Computed values

Compound & Symmetry & Theory & Calculated energy gap [eV] & observed \\
\hline
orthorhombic Ba2WO5 (barium tungsten oxide) & Pnma, #62 & HSE06 & 4.27 & band gap 3.9 eV (powder, UV-vis diffuse reflectance) \\